Calculated properties

Q: What does HSE06 give for IrPtGe4 in #123?
A: The calculated bandgap is 0.0 eV.

Q: What does HSE06 give for ordered Rb0.5K0.5Se0.5S0.5 in #156 (fixed CsKSeS cell)?
A: The calculated bandgap is 2.0 eV.

Q: What does r²SCAN+SOC give for Al4NP3 in #8?
A: The calculated bandgap is 0.9 eV.

In the lab, unstrained Sc2O3 (Ia-3) shows a band gap of 5.7 eV.
Task: estimate the r²SCAN result for monoclinic scandia ([001] axis strained uniaxially by +1.5%).
Answer: calculated bandgap 4.0 eV

Q: What does HSE06 give for Mo4Pt3Cu in Cmm2?
A: The calculated bandgap is 0.0 eV.

Q: What does PBEsol give for ScTaO4 in C2/c (-2.4% biaxial strain in the (001) plane)?
A: The calculated bandgap is 3.7 eV.

Task: estimate the PBEsol result for PdCu2Al in #123.
Answer: calculated bandgap 0.0 eV

Q: What does BEEF-vdW give for Cs2GeCl5I in #107 ((110) in-plane biaxial strain of +1.5%, no out-of-plane cell relaxation)?
A: The calculated bandgap is 1.1 eV.

Task: estimate the revTPSS result for RuRh3Al4 in #123.
Answer: calculated bandgap 0.0 eV

Task: estimate the HSE06 result for CsLiMgO2 in #12.
Answer: calculated bandgap 5.0 eV

Task: estimate the LAK result for ordered K0.5Li0.5MgBi in #99.
Answer: calculated bandgap 0.4 eV

Q: What does rev-vdW-DF2 give for ordered Hf1.5Ti0.5Sn in #42 (fixed Hf3TiGe2 cell)?
A: The calculated bandgap is 0.0 eV.

As measured, W0.5Mo0.5S2 (alloy, P63/mmc) has a band gap of 1.4 eV (photoluminescence at ambient conditions).
Task: estimate the GFN1-xTB (tight binding) result for ordered W0.5Mo0.5S2 in #8 (remark: doubtful: it relaxed to a cell whose proportions differ from the given one's by over 8%).
Answer: calculated bandgap 1.4 eV

Task: estimate the HSE06 result for SrPtSn2Si in I4mm.
Answer: calculated bandgap 0.0 eV

Task: estimate the r²SCAN result for TlAlPAs in Cm.
Answer: calculated bandgap 0.5 eV

Q: What does LDA give for ordered Hg0.5Cd0.5Se0.25Te0.75 in #38?
A: The calculated bandgap is 0.0 eV.